wurtzite indium(III) antimonide, sheared by +1.5% between the [0001] and [1-100] axes / DFT (r2SCAN) (remark: without LO-TO splitting) / highest-frequency Γ mode without LO–TO splitting: 175 cm-1 [expt.: unstrained InSb (F-43m): highest zone-centre phonon = 179.5 cm⁻¹ (300 K, THz-TDS and far-FTIR reflectivity)]